Calculated properties

compound	space group	case	functional	remark	result	experiment
V$_2$Ti$_2$CN$_3$	R$\bar{3}$m, #166	-	PBEsol+DMFT	-	largest lasting moment of a d shell in the paramagnet 0.667 μB; largest instantaneous moment of a d shell 1.881 μB; mass enhancement of the quasiparticles 1.737	-
(010)-oriented FeMnGe surface	Pmmn, #59	5.7 Å thick	PBEsol	-	density of states within about 0.2 eV of the Fermi level 0.797 states/eV per atom; spin polarisation near the Fermi level -43.26 %; largest spin moment on one atom 3.106 μB	-
Zr$_3$MgN	Cmcm, #63	titanium substituting for zirconium (15-fold site), on 1 of 18 sublattice sites	PET-MAD-S 1.6 (machine-learned potential)	-	substitution energy 0.4 eV	-
Ga$_2$AlCu$_3$Te$_6$	P31m, #157	-	PBEsol	-	computed band gap 0.0 eV	-
PdMnO$_4$	C2/m, #12	-	HISS	not the ground state	magnetic moment 0.5 μB/atom	-
IrPbNaH$_6$	F$\bar{4}$3m, #216	-	HSE06	-	computed smallest direct gap 2.966 eV	-
HfTi2C2	R-3m	(11-20) surface, 4.7 Å film	r²SCAN+SOC	-	computed band gap 0.0 eV	-
(001)-oriented Sc$_2$As surface	P4/nmm, #129	22.3 Å thick	vdW-DF-cx	doubtful: it includes the strain energy of another functional's geometry	surface energy 1.3 J/m2	-
Zr2Co2Al	Immm	neutral B interstitial, 30-atom cell	r²SCAN+rVV10+SOC	-	density of states within about 0.4 eV of the Fermi level 0.772 states/eV per atom	-
(11$\bar{2}$0)-oriented Al$_4$N$_2$PAs surface	P3m1, #156	5.3 Å thick	r2SCAN	-	computed band gap 1.8 eV	-
(11$\bar{2}$0)-oriented BiTlNaRb surface	R3m, #160	7.9 Å thick	LDA	-	ionization potential 2.8 eV	-
pyrite-type PbO$_2$	-	-	r²SCAN-L	-	computed gap between filled and empty levels 0.000 eV	-
ordered Sn$_{0.8}$Ge$_{0.2}$S$_{0.8}$Se$_{0.2}$	Cm, #8	-	HSE06	-	computed gap between filled and empty levels 0.191 eV	-
CaSeO$_4$	Cmce, #64	sulfur substituting for oxygen (site 1 of 3), on 1 of 16 sublattice sites	r²SCAN+rVV10	-	substitution energy 2.8 eV	-
ordered Al$_{0.5}$Ga$_{0.5}$NbO$_4$	Cm, #8	-	AM05	doubtful	electron effective mass 1.37 m_e	-
AmCl$_3$	P6$_3$/m, #176	-	GAM	doubtful: it includes the strain energy of another functional's geometry	formation energy -1.7 eV/atom	formation enthalpy = -978 kJ/mol, or -2.534 eV/atom (solution calorimetry)